Computed values

Sr6Si2SO (space group C2/m) by vdW-DF -> average electron effective mass 0.18 m0
Ba<sub>3</sub>ZrTi<sub>2</sub>O<sub>9</sub> (space group Amm2), hydrogen-on-oxygen substitution (next to 1 Ti), substitution level 1/18 by HSE (remark: doubtful) -> cell spin magnetic moment 0.500 μ_B, largest single-site spin moment (m<sub>max</sub>) 0.125 μ_B
MoTiTe<sub>4</sub> (space group P-6m2), neutral tellurium on the titanium site, 24 atoms per supercell, pure elements as reference by r2SCAN+rVV10 -> defect formation energy 3.35 eV
BaPt<sub>2</sub>Sb<sub>2</sub> (space group C2/m), neutral platinum vacancy (next to 1 Pt and 4 Sb), 40 atoms per supercell, pure elements as reference by rev-vdW-DF2 (remark: doubtful: it includes the strain energy of another functional's geometry) -> defect formation energy 0.38 eV
In<sub>5</sub>Te<sub>2</sub>Se<sub>2</sub>S(11-20) slab (space group R3m), t<sub>film</sub> = 4.2 Å by HSE -> vacuum work function 4.53 eV
Y<sub>4</sub>Zn<sub>3</sub>Al(10-10) slab (space group R-3m), t<sub>film</sub> = 7.2 Å by HSE -> computed bandgap energy 0.00 eV
MgYTl (space group P-62m) by vdW-DF-C09 -> DOS within ~0.2 eV of E<sub>F</sub> 0.224 states/eV per atom
TaPt3Se6Te2 (space group P3m1), neutral Te-on-Pt antisite (site 3 of 3), 36-atom cell, from the pure elements by mBEEF (remark: doubtful: it includes the strain energy of another functional's geometry) -> defect formation energy 2.16 eV
ScVO<sub>4</sub> (scandium vanadate) (space group Cmcm) by GAM -> average electron effective mass 1.19 m0
BaIr<sub>4</sub>Si<sub>4</sub> (space group I4/m) by r2SCAN+SOC (remark: doubtful: it includes the strain energy of another functional's geometry) -> formation energy per atom -0.81 eV per atom
BaZnPb (space group Cmcm) by GGA-PBEsol -> length of lattice vector a 4.772 Å, b lattice parameter 8.262 Å, length of lattice vector c 9.650 Å, density ρ 7.157 g/cc, mean distance to the closest neighbouring atom 3.055 Å, mean interatomic distance between zinc and its 3 nearest neighbouring atoms 2.754 Å
CuInS<sub>2</sub> (copper indium sulfide) (space group R3m), (11-20) slab, t<sub>film</sub> = 9.7 Å by PET-MAD-S 1.6+D3(BJ) (machine-learned potential) -> surface formation energy 0.60 J m-2
V<sub>2</sub>Fe<sub>3</sub>Si (space group P6<sub>3</sub>/mmc), titanium-on-vanadium substitution, substitution level 1/12 by r²SCAN (remark: doubtful) -> DOS within ~0.4 eV of E<sub>F</sub> 0.723 states/eV per atom
Rb<sub>2</sub>ZnPo<sub>2</sub> (space group Ibam), boron-on-zinc substitution, substitution level 1/6 by HSE (remark: doubtful: the moment doesn't fit the electron count, so bands are partly filled on this k-mesh) -> computed widest gap in the density of states around E<sub>F</sub> 1.573 eV, computed energy separation between the highest filled and lowest empty states 0.000 eV, cell spin magnetic moment 0.500 μ_B, largest single-site spin moment (m<sub>max</sub>) 0.103 μ_B
Au<sub>5</sub>Ag<sub>2</sub> (space group P-1), neutral silver vacancy, 28-atom simulation cell, Ag-rich chemical potentials by HSE (remark: doubtful: it includes the strain energy of another functional's geometry) -> defect formation energy 0.84 eV
YGe3 (space group Cmcm), (100) surface, 8.0 Å film by GGA-PBEsol -> computed bandgap energy 0.00 eV
BaNi<sub>3</sub>P<sub>2</sub> (space group C2/m) by GGA-PBEsol -> Debye temperature (elastic) 355.3 K
Ag<sub>2</sub>Bi<sub>2</sub>O<sub>2</sub>SSe (space group P4mm), tellurium-on-sulfur substitution, substitution level 1/4 by HSE06+D3(BJ) -> computed widest gap in the density of states around E<sub>F</sub> 1.203 eV, computed energy separation between the highest filled and lowest empty states 1.203 eV
LaPtGe<sub>3</sub> (space group P2/m) by DFT-LDA -> DOS within ~0.4 eV of E<sub>F</sub> 0.351 states/eV per atom
ZrRhAs (space group P-62m), (10-10) surface, 11.5 Å film by GGA-PBEsol (remark: doubtful: the cell's symmetry or starting geometry may have kept it from a lower structure) -> surface formation energy 2.17 J m-2
Rh<sub>2</sub>Sn(001) slab (space group Pnma), t<sub>film</sub> = 4.0 Å by HSE (remark: doubtful: it includes the strain energy of another functional's geometry) -> surface formation energy 1.75 J m-2
Ga<sub>2</sub>SeTe<sub>2</sub>(010) slab (space group Cc), t<sub>film</sub> = 14.0 Å by HISS -> computed bandgap energy 1.70 eV [experimental value: bulk Ga2SeTe2 (defect zincblende, vacancies without long-range order, F-43m): band gap 1.27 eV (optical transmission and reflectance)]
CsAsH<sub>2</sub> (space group Cm) by SCAN+rVV10 -> average electron effective mass 0.46 m0
Ge<sub>3</sub>SeTe<sub>2</sub>(11-20) slab (space group P3m1), t<sub>film</sub> = 6.1 Å by LAK -> conduction band minimum below the vacuum level 4.19 eV